Relaxed structures from a DFT study of interstitial Mn in ZrO2 (P42/nmc)

They can include metastable forms and reference structures, such as a clean host or a free molecule. Learned potentials proposed many of the starting structures, and made any amorphous part.

A periodic cell (MnO40Zr20, charge +3, net moment 2 μB), relaxed in HSE06 with forces of up to 0.12 eV/Å left:
61
Lattice="3.6008 7.2017 -5.2272 3.6008 7.2017 5.2272 7.2017 -3.6008 -5.2272" pbc="T T T"
O 9.912 2.738 -8.115
O 8.116 4.485 -7.654
Zr 6.305 4.467 -6.578
Zr 9.962 4.487 -6.56
O 6.335 6.195 -5.58
O 6.247 2.689 -5.501
O 9.962 2.703 -5.502
O 9.828 6.345 -5.494
O 13.659 9.945 -5.509
O 8.04 0.977 -5.106
O 4.477 4.422 -5.059
O 8.169 4.413 -5.107
O 11.709 8.18 -5.061
O 4.9 8.094 -4.627
O 7.71 8.102 -4.625
Zr 8.018 -0.722 -4.033
Zr 8.104 2.695 -3.987
Zr 4.424 6.114 -4
Zr 8.191 6.115 -4.037
Zr 8.179 10.084 -4.004
Zr 4.539 2.691 -3.859
Zr 11.722 6.427 -3.876
Zr 11.701 9.898 -3.899
Mn 6.305 8.096 -3.304
O 6.311 6.259 -3.051
O 6.297 9.932 -3.047
O 6.341 -0.954 -2.872
O 2.703 2.666 -2.889
O 6.351 2.678 -2.866
O 9.858 2.717 -2.865
O 9.867 6.349 -2.872
O 9.892 9.855 -2.888
O 8.149 0.86 -2.48
O 8.06 4.533 -2.482
O 4.518 4.499 -2.445
O 11.691 8.109 -2.425
O 8.089 11.697 -2.446
O 4.546 0.912 -2.176
O 4.717 8.06 -2.138
O 7.889 8.129 -2.136
Zr 6.411 0.88 -1.399
Zr 2.701 4.525 -1.351
Zr 9.797 4.513 -1.4
Zr 2.705 0.897 -1.269
Zr 6.278 4.455 -1.316
Zr 9.845 8.107 -1.332
Zr 6.33 11.742 -1.314
Zr 6.303 8.101 -0.799
O 6.152 2.651 -0.281
O 2.681 2.8 -0.349
O 9.981 6.248 -0.266
O 6.358 6.204 -0.187
O 6.252 9.994 -0.184
O 8.098 4.415 0.165
O 4.532 4.575 0.168
O 4.482 8.142 0.438
O 8.123 8.054 0.438
Zr 8.087 6.168 1.351
Zr 4.466 6.303 1.367
O 6.302 6.332 2.337
O 4.463 8.088 3.052

A periodic cell (MnO40Zr20, charge +2, net moment 5 μB), relaxed in HSE06 with forces of up to 0.19 eV/Å left:
61
Lattice="3.6008 7.2017 -5.2272 3.6008 7.2017 5.2272 7.2017 -3.6008 -5.2272" pbc="T T T"
O 9.879 2.717 -8.075
O 8.098 4.512 -7.573
Zr 6.324 4.525 -6.502
Zr 9.936 4.474 -6.55
O 6.284 6.352 -5.561
O 6.287 2.688 -5.478
O 9.924 2.704 -5.477
O 13.55 9.857 -5.476
O 9.895 6.269 -5.431
O 8.119 0.926 -4.98
O 4.512 4.446 -5.018
O 8.089 4.465 -4.982
O 11.65 8.129 -4.963
O 8.134 8.09 -4.824
Zr 7.942 -0.766 -3.889
Zr 4.554 2.682 -3.903
Zr 8.104 2.697 -3.923
Zr 4.37 6.13 -3.941
Zr 8.264 6.155 -3.89
Zr 11.724 6.355 -3.907
Mn 6.305 8.096 -3.877
Zr 11.704 9.898 -3.895
Zr 8.238 10.068 -3.942
O 6.298 6.234 -2.993
O 6.308 9.959 -2.993
O 9.875 2.636 -2.862
O 2.709 2.659 -2.917
O 6.332 2.756 -2.861
O 6.258 -0.919 -2.806
O 9.947 6.312 -2.807
O 9.929 9.878 -2.848
O 4.473 4.502 -2.392
O 8.135 11.694 -2.393
O 4.552 0.934 -2.32
O 8.057 0.86 -2.349
O 8.153 4.531 -2.35
O 4.576 8.116 -2.253
O 8.03 8.078 -2.252
O 11.712 8.083 -2.346
Zr 2.7 0.896 -1.497
Zr 6.297 4.505 -1.369
Zr 6.313 11.695 -1.369
Zr 2.683 4.471 -1.276
Zr 9.873 8.12 -1.324
Zr 6.301 0.89 -1.231
Zr 9.907 4.504 -1.232
Zr 6.303 8.097 -1.056
O 2.731 2.643 -0.334
O 6.261 2.74 -0.25
O 6.343 6.246 -0.261
O 6.264 9.951 -0.261
O 9.914 6.326 -0.204
O 4.495 4.549 0.209
O 8.158 4.465 0.264
O 4.537 8.108 0.335
O 8.069 8.09 0.335
O 0.876 0.905 0.402
Zr 8.083 6.239 1.317
Zr 4.452 6.315 1.325
O 6.298 6.334 2.309
O 4.453 8.06 2.908

A periodic cell (MnO40Zr20, net moment 3 μB), relaxed in HSE06:
61
Lattice="3.6008 7.2017 -5.2272 3.6008 7.2017 5.2272 7.2017 -3.6008 -5.2272" pbc="T T T"
O 9.872 2.724 -8.101
O 8.09 4.516 -7.573
Zr 9.916 4.489 -6.571
Zr 6.317 4.51 -6.507
O 6.289 2.686 -5.507
O 9.921 2.714 -5.507
O 6.301 6.323 -5.515
O 9.912 6.265 -5.479
O 13.501 9.861 -5.508
O 8.127 0.932 -4.978
O 4.515 4.466 -5.004
O 8.081 4.468 -4.977
O 11.656 8.105 -4.954
O 8.194 8.099 -4.935
Zr 8.017 -0.823 -3.915
Zr 4.517 2.69 -3.927
Zr 8.104 2.699 -3.921
Zr 4.425 6.214 -3.938
Zr 8.19 6.222 -3.916
Zr 11.714 6.315 -3.924
Mn 6.304 8.102 -3.917
Zr 11.705 9.901 -3.931
Zr 8.182 9.989 -3.938
O 9.9 2.647 -2.898
O 2.699 2.668 -2.904
O 6.308 2.753 -2.898
O 6.302 6.204 -2.918
O 9.936 9.877 -2.873
O 6.305 9.999 -2.917
O 6.269 -0.914 -2.847
O 9.938 6.315 -2.847
O 4.535 0.928 -2.356
O 4.464 4.492 -2.373
O 8.144 11.71 -2.373
O 8.062 0.905 -2.343
O 8.147 4.495 -2.343
O 4.527 8.105 -2.339
O 8.081 8.097 -2.338
O 11.72 8.085 -2.345
Zr 2.703 0.899 -1.406
Zr 6.296 4.517 -1.366
Zr 6.312 11.685 -1.366
Zr 6.285 0.892 -1.26
Zr 2.69 4.49 -1.279
Zr 9.923 4.508 -1.26
Zr 9.893 8.113 -1.344
Zr 6.304 8.102 -1.213
O 2.708 2.677 -0.287
O 6.309 2.74 -0.28
O 6.33 6.269 -0.267
O 9.898 6.336 -0.252
O 6.278 9.933 -0.266
O 4.491 4.535 0.223
O 0.813 0.901 0.292
O 8.152 4.497 0.273
O 4.529 8.099 0.279
O 8.078 8.103 0.279
Zr 4.489 6.31 1.3
Zr 8.094 6.286 1.303
O 6.306 6.331 2.323
O 4.472 8.074 2.87

A periodic cell (MnO40Zr20, charge -1, net moment 2 μB), relaxed in HSE06:
61
Lattice="3.6008 7.2017 -5.2272 3.6008 7.2017 5.2272 7.2017 -3.6008 -5.2272" pbc="T T T"
O 9.849 2.729 -8.102
O 8.075 4.534 -7.572
Zr 9.928 4.494 -6.599
Zr 6.31 4.49 -6.503
O 6.277 6.312 -5.555
O 6.291 2.678 -5.499
O 9.894 2.743 -5.513
O 9.928 6.247 -5.473
O 13.51 9.862 -5.513
O 8.15 0.952 -4.995
O 4.519 4.453 -5.045
O 8.059 4.476 -4.97
O 8.167 8.042 -4.959
O 11.629 8.103 -4.942
Zr 4.411 6.22 -3.968
Zr 8.165 9.982 -3.967
Zr 8.043 -0.822 -3.93
Zr 4.51 2.7 -3.929
Zr 8.104 2.698 -3.911
Zr 8.192 6.219 -3.917
Zr 11.722 6.31 -3.913
Zr 11.679 9.898 -3.931
Mn 6.291 8.151 -3.732
O 6.3 6.154 -2.956
O 2.706 2.61 -2.912
O 9.911 2.644 -2.91
O 6.294 2.799 -2.912
O 9.93 6.294 -2.853
O 6.288 10.1 -2.853
O 6.279 -0.936 -2.831
O 9.957 9.817 -2.837
O 4.434 4.484 -2.415
O 11.728 8.03 -2.352
O 8.175 11.766 -2.402
O 4.555 0.937 -2.348
O 8.038 0.968 -2.336
O 8.152 4.48 -2.327
O 4.54 8.069 -2.341
O 8.076 8.062 -2.338
Zr 2.715 0.899 -1.401
Zr 6.263 4.513 -1.398
Zr 9.889 8.115 -1.361
Zr 6.329 11.682 -1.392
Zr 2.687 4.52 -1.268
Zr 6.288 0.878 -1.239
Zr 9.923 4.508 -1.246
Zr 6.309 8.102 -1.144
O 2.709 2.688 -0.316
O 6.317 2.742 -0.29
O 6.356 6.24 -0.266
O 9.892 6.335 -0.253
O 6.264 9.956 -0.231
O 4.449 4.573 0.15
O 0.85 0.9 0.296
O 8.187 4.488 0.292
O 4.535 8.088 0.294
O 8.09 8.107 0.288
Zr 4.504 6.288 1.293
Zr 8.117 6.281 1.304
O 6.324 6.399 2.295
O 4.475 8.079 2.896

A periodic cell (MnO40Zr20, charge +1), relaxed in HSE06:
61
Lattice="3.6008 7.2017 -5.2272 3.6008 7.2017 5.2272 7.2017 -3.6008 -5.2272" pbc="T T T"
O 9.915 2.739 -8.138
O 8.114 4.503 -7.628
Zr 6.32 4.463 -6.561
Zr 9.959 4.512 -6.577
O 6.313 6.226 -5.579
O 6.268 2.677 -5.533
O 9.937 2.723 -5.531
O 9.854 6.331 -5.515
O 13.601 9.922 -5.53
O 8.077 0.952 -5.054
O 8.126 4.447 -5.052
O 4.5 4.445 -5.041
O 11.692 8.15 -5.014
O 4.758 8.1 -4.778
O 7.847 8.103 -4.779
Zr 8.093 -0.794 -3.997
Zr 8.105 2.698 -3.972
Zr 4.482 6.191 -3.998
Zr 8.115 6.195 -3.997
Zr 8.128 10.011 -3.996
Zr 4.508 2.702 -3.895
Zr 11.698 6.382 -3.898
Zr 11.707 9.902 -3.918
Mn 6.304 8.102 -3.387
O 6.295 6.123 -2.992
O 6.313 10.081 -2.994
O 6.341 -0.945 -2.894
O 2.684 2.626 -2.913
O 6.322 2.723 -2.911
O 9.887 2.677 -2.91
O 9.867 6.35 -2.895
O 9.896 9.861 -2.912
O 8.104 0.918 -2.412
O 4.466 4.454 -2.416
O 8.107 4.482 -2.412
O 11.697 8.099 -2.403
O 8.144 11.747 -2.415
O 4.547 0.918 -2.248
O 4.658 8.097 -2.242
O 7.951 8.108 -2.243
Zr 6.375 0.899 -1.363
Zr 6.267 4.475 -1.361
Zr 9.835 4.498 -1.36
Zr 6.344 11.726 -1.362
Zr 2.703 0.899 -1.308
Zr 2.689 4.537 -1.334
Zr 9.853 8.09 -1.349
Zr 6.305 8.101 -0.955
O 2.689 2.774 -0.353
O 6.205 2.678 -0.304
O 9.954 6.269 -0.288
O 6.328 6.221 -0.227
O 6.276 9.981 -0.228
O 8.113 4.452 0.213
O 4.502 4.555 0.186
O 4.483 8.132 0.364
O 8.121 8.069 0.364
Zr 8.113 6.219 1.33
Zr 4.501 6.296 1.333
O 6.324 6.376 2.315
O 4.459 8.086 2.979

A periodic cell (MnO40Zr20, charge +1, net moment 2 μB), relaxed in HSE06:
61
Lattice="3.6008 7.2017 -5.2272 3.6008 7.2017 5.2272 7.2017 -3.6008 -5.2272" pbc="T T T"
O 9.894 2.742 -8.115
O 8.099 4.509 -7.606
Zr 9.938 4.5 -6.573
Zr 6.322 4.484 -6.528
O 6.271 2.68 -5.52
O 9.932 2.715 -5.514
O 6.318 6.256 -5.531
O 9.872 6.312 -5.497
O 13.579 9.921 -5.504
O 8.078 0.941 -5.014
O 4.485 4.453 -5.015
O 8.121 4.452 -5.017
O 11.709 8.131 -4.986
O 7.965 8.101 -4.899
Zr 4.449 6.187 -3.956
Zr 8.152 6.197 -3.96
Zr 8.159 10.016 -3.964
Zr 8.054 -0.796 -3.946
Zr 4.507 2.684 -3.905
Zr 8.101 2.697 -3.936
Zr 11.709 6.354 -3.906
Zr 11.703 9.904 -3.924
Mn 6.327 8.104 -3.66
O 6.307 -0.946 -2.877
O 2.685 2.62 -2.898
O 9.893 2.646 -2.895
O 6.309 2.755 -2.899
O 6.293 6.1 -2.929
O 9.893 6.351 -2.876
O 9.911 9.85 -2.887
O 6.305 10.108 -2.929
O 8.06 0.921 -2.373
O 4.444 4.461 -2.392
O 8.14 4.48 -2.384
O 7.96 8.103 -2.358
O 11.706 8.087 -2.372
O 8.161 11.742 -2.391
O 4.547 0.924 -2.332
O 4.615 8.102 -2.32
Zr 6.274 4.501 -1.363
Zr 9.863 8.096 -1.351
Zr 6.329 11.705 -1.36
Zr 2.705 0.901 -1.348
Zr 6.322 0.905 -1.317
Zr 2.684 4.515 -1.299
Zr 9.868 4.494 -1.328
Zr 6.294 8.101 -1.065
O 2.709 2.745 -0.302
O 6.245 2.692 -0.278
O 9.95 6.279 -0.273
O 6.322 6.262 -0.236
O 6.287 9.94 -0.236
O 8.104 4.475 0.234
O 4.522 4.553 0.21
O 4.498 8.123 0.304
O 8.114 8.075 0.282
O 1.1 0.9 0.363
Zr 4.498 6.312 1.328
Zr 8.098 6.251 1.318
O 6.32 6.38 2.33
O 4.459 8.078 2.918

A periodic cell (MnO40Zr20, charge +1, net moment 4 μB), relaxed in HSE06:
61
Lattice="3.6008 7.2017 -5.2272 3.6008 7.2017 5.2272 7.2017 -3.6008 -5.2272" pbc="T T T"
O 9.874 2.743 -8.085
O 8.086 4.528 -7.582
Zr 9.936 4.481 -6.583
Zr 6.325 4.529 -6.498
O 6.312 6.394 -5.561
O 6.272 2.684 -5.499
O 9.94 2.716 -5.501
O 9.935 6.242 -5.454
O 13.498 9.846 -5.503
O 8.141 0.931 -4.993
O 4.544 4.484 -5.033
O 8.071 4.467 -4.994
O 11.629 8.114 -4.958
O 8.245 8.095 -4.848
Zr 8.005 -0.794 -3.906
Zr 4.542 2.721 -3.934
Zr 8.103 2.699 -3.926
Zr 4.398 6.199 -3.943
Zr 8.202 6.192 -3.907
Zr 11.68 6.343 -3.918
Mn 6.303 8.102 -3.92
Zr 11.704 9.902 -3.926
Zr 8.21 10.006 -3.943
O 6.294 6.159 -2.992
O 6.313 10.044 -2.993
O 2.695 2.628 -2.944
O 9.888 2.612 -2.898
O 6.318 2.786 -2.897
O 9.935 9.86 -2.856
O 6.285 -0.949 -2.822
O 9.921 6.349 -2.82
O 8.044 0.902 -2.353
O 4.438 4.471 -2.402
O 8.163 4.497 -2.354
O 11.723 8.074 -2.355
O 8.168 11.731 -2.401
O 4.57 0.934 -2.337
O 4.605 8.101 -2.293
O 8.005 8.103 -2.285
Zr 2.702 0.899 -1.555
Zr 6.29 4.504 -1.409
Zr 9.871 8.122 -1.354
Zr 6.315 11.699 -1.409
Zr 2.681 4.471 -1.269
Zr 6.3 0.885 -1.213
Zr 9.908 4.515 -1.213
Zr 6.303 8.102 -1.065
O 2.699 2.606 -0.334
O 6.312 2.754 -0.275
O 6.335 6.238 -0.278
O 6.277 9.965 -0.278
O 9.876 6.36 -0.226
O 4.465 4.518 0.193
O 8.181 4.487 0.269
O 4.564 8.097 0.315
O 8.043 8.106 0.319
O 0.765 0.905 0.372
Zr 4.462 6.279 1.292
Zr 8.126 6.258 1.31
O 6.308 6.373 2.283
O 4.434 8.066 2.884

A periodic cell (MnO40Zr20, charge +2, net moment 1 μB), relaxed in HSE06:
61
Lattice="3.6008 7.2017 -5.2272 3.6008 7.2017 5.2272 7.2017 -3.6008 -5.2272" pbc="T T T"
O 9.907 2.736 -8.111
O 8.116 4.498 -7.62
Zr 9.956 4.496 -6.555
Zr 6.316 4.474 -6.549
O 6.324 6.22 -5.563
O 6.262 2.683 -5.505
O 9.948 2.709 -5.505
O 9.848 6.335 -5.49
O 13.62 9.928 -5.504
O 8.056 0.954 -5.049
O 4.485 4.438 -5.022
O 8.152 4.437 -5.05
O 11.707 8.155 -5.015
O 4.802 8.095 -4.741
O 7.808 8.101 -4.74
Zr 8.047 -0.768 -3.986
Zr 8.104 2.695 -3.961
Zr 4.444 6.157 -3.973
Zr 8.161 6.161 -3.988
Zr 8.162 10.04 -3.974
Zr 4.524 2.69 -3.87
Zr 11.711 6.391 -3.879
Zr 11.703 9.898 -3.899
Mn 6.304 8.098 -3.422
O 6.302 6.187 -3.005
O 6.305 10.008 -3.003
O 6.332 -0.947 -2.869
O 2.694 2.644 -2.891
O 6.334 2.708 -2.876
O 9.875 2.686 -2.875
O 9.875 6.343 -2.869
O 9.9 9.858 -2.884
O 8.116 0.889 -2.417
O 4.485 4.477 -2.406
O 8.093 4.505 -2.419
O 11.694 8.097 -2.392
O 8.123 11.719 -2.405
O 4.547 0.916 -2.236
O 4.677 8.083 -2.226
O 7.929 8.112 -2.225
Zr 6.38 0.892 -1.361
Zr 9.828 4.5 -1.362
Zr 2.704 0.896 -1.3
Zr 2.691 4.518 -1.321
Zr 6.272 4.468 -1.328
Zr 9.852 8.097 -1.328
Zr 6.336 11.728 -1.328
Zr 6.303 8.099 -0.911
O 6.191 2.667 -0.277
O 2.688 2.773 -0.334
O 9.961 6.259 -0.262
O 6.336 6.225 -0.205
O 6.273 9.972 -0.204
O 8.101 4.44 0.211
O 4.523 4.557 0.205
O 4.492 8.133 0.378
O 8.114 8.063 0.378
Zr 8.097 6.203 1.348
Zr 4.483 6.303 1.356
O 6.312 6.353 2.335
O 4.461 8.083 2.992

A periodic cell (MnO40Zr20, charge +7, net moment 2 μB), relaxed in DD-RSH-CAM with forces of up to 0.15 eV/Å left:
61
Lattice="3.6008 7.2017 -5.2272 3.6008 7.2017 5.2272 7.2017 -3.6008 -5.2272" pbc="T T T"
O 9.916 2.663 -7.942
O 8.071 4.52 -7.724
Zr 6.231 4.429 -6.618
Zr 9.634 4.627 -6.483
O 5.766 6.689 -5.557
O 6.354 2.667 -5.446
O 9.868 2.827 -5.376
O 13.703 9.961 -5.379
O 9.87 6.404 -5.332
O 8.197 1.01 -5.09
O 4.594 4.373 -5.109
O 7.952 4.669 -5.113
O 11.823 8.172 -5.047
O 7.824 8.104 -4.907
Mn 6.104 8.079 -4.377
Zr 4.624 2.568 -3.979
Zr 8.066 2.844 -4.012
Zr 11.784 6.426 -3.955
Zr 7.973 -0.59 -3.919
Zr 4.41 5.921 -3.896
O 4.268 8.063 -3.939
Zr 11.774 9.905 -3.891
Zr 8.339 6.324 -3.812
Zr 8.296 9.931 -3.841
O 6.262 6.727 -3.104
O 6.25 9.443 -3.131
O 2.769 2.665 -2.958
O 6.389 2.658 -2.801
O 9.787 2.702 -2.774
O 10.024 6.262 -2.757
O 9.992 9.988 -2.768
O 6.31 -0.948 -2.746
O 4.599 0.861 -2.493
O 8.037 4.644 -2.483
O 11.756 8.07 -2.457
O 8.008 11.619 -2.477
O 8.167 0.785 -2.405
O 4.577 4.494 -2.427
O 8.318 8.098 -2.406
Zr 2.679 0.847 -1.867
Zr 9.814 4.484 -1.455
Zr 6.375 0.87 -1.404
Zr 2.712 4.669 -1.327
Zr 10.041 8.038 -1.293
Zr 6.299 4.339 -1.225
O 4.509 8.1 -1.232
Zr 6.602 8.055 -1.242
Zr 6.309 11.787 -1.212
O 6.38 6.178 -0.358
O 6.384 9.902 -0.354
O 2.088 2.197 -0.347
O 10.024 6.207 -0.163
O 6.209 2.591 -0.134
O 8.131 4.372 0.11
O 4.294 4.376 0.162
O 8.175 8.002 0.186
O 4.592 8.095 0.194
Zr 8.121 6.15 1.215
Zr 4.34 6.196 1.319
O 6.269 6.214 2.263
O 4.42 8.007 2.594

A periodic cell (MnO40Zr20, charge +6, net moment 3 μB), relaxed in DD-RSH-CAM with forces of up to 0.25 eV/Å left:
61
Lattice="3.6008 7.2017 -5.2272 3.6008 7.2017 5.2272 7.2017 -3.6008 -5.2272" pbc="T T T"
O 10.057 2.821 -7.986
O 8.102 4.447 -7.631
Zr 6.271 4.348 -6.575
Zr 9.888 4.578 -6.487
O 6.313 6.054 -5.466
O 6.283 2.648 -5.402
O 9.956 2.751 -5.371
O 9.842 6.388 -5.39
O 13.656 9.943 -5.398
O 8.098 0.922 -5.143
O 4.474 4.361 -5.088
O 8.211 4.407 -5.08
O 11.705 8.211 -5.074
O 4.931 8.081 -4.741
O 7.666 8.091 -4.727
Zr 7.854 -0.78 -3.958
Zr 8.128 2.647 -3.956
Zr 4.531 6.049 -4.034
Zr 8.137 6.095 -4.003
Zr 11.605 6.466 -3.954
Zr 4.641 2.624 -3.899
Zr 8.325 10.05 -3.934
Zr 11.816 9.922 -3.844
Mn 6.296 8.281 -3.489
O 6.312 6.505 -2.953
O 6.236 -0.999 -2.762
O 2.701 2.6 -2.845
O 6.378 2.606 -2.814
O 9.807 2.662 -2.758
O 9.8 6.487 -2.798
O 9.999 9.805 -2.778
O 8.146 0.753 -2.454
O 4.595 4.509 -2.503
O 8.027 4.567 -2.471
O 11.819 8.125 -2.473
O 8.055 11.616 -2.44
O 4.526 0.819 -2.28
O 4.885 8.553 -2.271
O 7.657 8.61 -2.266
Zr 2.678 0.579 -1.368
Zr 6.388 0.899 -1.404
O 2.711 2.681 -1.415
Zr 9.773 4.496 -1.381
Zr 2.813 4.771 -1.361
Zr 10.045 8.089 -1.299
Zr 6.275 4.431 -1.229
Zr 6.304 11.776 -1.213
Zr 6.28 8.104 -0.771
O 6.164 2.643 -0.226
O 9.966 6.221 -0.209
O 6.299 6.196 -0.128
O 6.221 9.977 -0.03
O 4.459 4.526 0.127
O 8.092 4.412 0.184
O 8.117 8.026 0.326
O 4.446 8.136 0.354
O 2.686 2.846 1.355
Zr 8.043 6.174 1.361
Zr 4.387 6.29 1.385
O 6.255 6.241 2.402
O 4.404 7.999 2.977

A periodic cell (MnO40Zr20, charge +5, net moment 2 μB), relaxed in DD-RSH-CAM with forces of up to 0.17 eV/Å left:
61
Lattice="3.6008 7.2017 -5.2272 3.6008 7.2017 5.2272 7.2017 -3.6008 -5.2272" pbc="T T T"
O 10.035 2.806 -8.053
O 8.111 4.468 -7.639
Zr 6.293 4.389 -6.571
Zr 9.934 4.554 -6.528
O 6.268 2.66 -5.455
O 9.97 2.739 -5.453
O 6.308 6.111 -5.524
O 13.667 9.954 -5.457
O 9.832 6.364 -5.45
O 8.057 0.944 -5.119
O 4.467 4.368 -5.072
O 8.192 4.4 -5.097
O 11.712 8.212 -5.053
O 4.944 8.095 -4.694
O 7.669 8.103 -4.682
Zr 4.513 6.06 -4.054
Zr 7.877 -0.762 -3.999
Zr 8.088 2.658 -3.98
Zr 8.165 6.094 -4.036
Zr 4.564 2.638 -3.858
Zr 11.704 6.451 -3.91
Zr 11.818 9.914 -3.866
Zr 8.316 10.055 -3.95
Mn 6.304 8.238 -3.441
O 6.319 6.448 -3.001
O 2.705 2.557 -2.944
O 6.267 -0.997 -2.822
O 6.356 2.634 -2.833
O 9.805 2.672 -2.824
O 9.822 6.469 -2.843
O 9.989 9.823 -2.824
O 8.132 0.78 -2.461
O 4.573 4.513 -2.485
O 8.025 4.569 -2.485
O 11.798 8.129 -2.446
O 8.082 11.645 -2.438
O 4.547 0.828 -2.237
O 4.851 8.421 -2.231
O 7.727 8.479 -2.223
Zr 2.68 0.719 -1.384
Zr 6.4 0.884 -1.398
Zr 9.768 4.504 -1.404
Zr 2.791 4.688 -1.369
Zr 6.277 4.418 -1.259
Zr 9.976 8.105 -1.325
Zr 6.311 11.773 -1.276
O 2.682 2.725 -0.81
Zr 6.288 8.084 -0.747
O 6.149 2.636 -0.255
O 9.963 6.23 -0.251
O 6.314 6.17 -0.155
O 6.2 10.003 -0.196
O 8.094 4.404 0.174
O 4.473 4.535 0.157
O 8.101 8.029 0.369
O 4.47 8.128 0.382
Zr 8.042 6.162 1.361
Zr 4.403 6.282 1.373
O 2.691 2.845 1.627
O 6.263 6.299 2.364
O 4.397 8.023 2.997

A periodic cell (MnO40Zr20, charge +4, net moment 3 μB), relaxed in DD-RSH-CAM:
61
Lattice="3.6008 7.2017 -5.2272 3.6008 7.2017 5.2272 7.2017 -3.6008 -5.2272" pbc="T T T"
O 9.935 2.779 -8.12
O 8.098 4.475 -7.662
Zr 6.287 4.463 -6.585
Zr 9.952 4.479 -6.564
O 6.343 6.187 -5.614
O 6.231 2.688 -5.509
O 9.979 2.705 -5.51
O 9.832 6.343 -5.502
O 13.687 9.952 -5.518
O 8.029 0.995 -5.133
O 4.489 4.411 -5.075
O 8.181 4.396 -5.134
O 11.693 8.205 -5.069
O 4.959 8.092 -4.57
O 7.65 8.103 -4.569
Zr 8.017 -0.693 -4.065
Zr 8.191 6.085 -4.066
Zr 8.104 2.696 -3.995
Zr 4.429 6.087 -4.02
Zr 11.712 6.463 -3.866
Zr 11.702 9.897 -3.883
Zr 4.562 2.709 -3.844
Mn 6.304 8.097 -3.288
O 6.317 6.272 -3.108
O 6.29 9.922 -3.106
O 6.371 -1.015 -2.878
O 2.711 2.643 -2.91
O 6.367 2.673 -2.866
O 9.842 2.721 -2.866
O 9.836 6.411 -2.879
O 9.87 9.816 -2.892
O 8.158 0.848 -2.506
O 4.532 4.5 -2.463
O 8.052 4.545 -2.505
O 8.076 11.696 -2.464
O 11.71 8.121 -2.433
O 4.566 0.895 -2.142
O 4.85 8.051 -2.086
O 7.757 8.141 -2.084
Zr 6.429 0.877 -1.409
Zr 2.719 4.53 -1.359
Zr 9.78 4.516 -1.409
Zr 2.703 0.896 -1.299
Zr 6.286 4.437 -1.307
Zr 9.854 8.113 -1.336
Zr 6.323 11.759 -1.306
Zr 6.303 8.099 -0.602
O 2.672 2.807 -0.384
O 6.124 2.644 -0.29
O 9.977 6.25 -0.273
O 6.385 6.157 -0.175
O 6.225 10.039 -0.174
O 8.115 4.388 0.158
O 4.519 4.584 0.152
O 4.48 8.144 0.477
O 8.127 8.053 0.476
Zr 4.574 2.908 1.205
Zr 8.097 6.132 1.358
Zr 4.445 6.285 1.382
O 6.295 6.355 2.316
O 4.442 8.105 3.087

A periodic cell (MnO40Zr20, charge +2, net moment 5 μB), relaxed in DD-RSH-CAM:
61
Lattice="3.6008 7.2017 -5.2272 3.6008 7.2017 5.2272 7.2017 -3.6008 -5.2272" pbc="T T T"
O 9.871 2.718 -8.082
O 8.094 4.516 -7.565
Zr 9.942 4.474 -6.554
Zr 6.325 4.526 -6.498
O 6.282 6.361 -5.58
O 6.28 2.684 -5.488
O 9.929 2.708 -5.488
O 13.551 9.842 -5.491
O 9.901 6.255 -5.433
O 8.119 0.934 -4.973
O 4.515 4.439 -5.02
O 8.089 4.458 -4.973
O 11.632 8.132 -4.953
O 8.169 8.087 -4.794
Zr 4.358 6.117 -3.951
Zr 8.248 10.079 -3.952
Zr 7.93 -0.752 -3.882
Zr 4.557 2.684 -3.9
Zr 8.103 2.695 -3.922
Zr 8.279 6.144 -3.883
Zr 11.718 6.361 -3.911
Mn 6.305 8.098 -3.876
Zr 11.704 9.898 -3.902
O 6.296 6.204 -3.025
O 6.311 9.991 -3.025
O 2.703 2.641 -2.934
O 9.872 2.622 -2.871
O 6.334 2.77 -2.871
O 9.936 9.876 -2.855
O 6.253 -0.923 -2.807
O 9.955 6.316 -2.807
O 4.458 4.498 -2.394
O 8.148 11.698 -2.394
O 4.561 0.947 -2.307
O 8.044 0.859 -2.335
O 8.165 4.533 -2.336
O 11.714 8.079 -2.337
O 4.588 8.118 -2.232
O 8.019 8.076 -2.23
Zr 2.703 0.897 -1.517
Zr 6.296 4.513 -1.391
Zr 6.311 11.684 -1.39
Zr 2.681 4.467 -1.271
Zr 9.866 8.119 -1.327
Zr 6.289 0.889 -1.207
Zr 9.918 4.506 -1.208
Zr 6.304 8.099 -1.039
O 2.732 2.633 -0.353
O 6.259 2.754 -0.263
O 6.358 6.237 -0.27
O 6.251 9.96 -0.269
O 9.909 6.339 -0.205
O 4.492 4.557 0.207
O 8.175 4.464 0.274
O 0.842 0.907 0.432
O 4.558 8.103 0.355
O 8.049 8.094 0.355
Zr 8.09 6.236 1.317
Zr 4.449 6.311 1.327
O 6.301 6.352 2.294
O 4.446 8.046 2.92
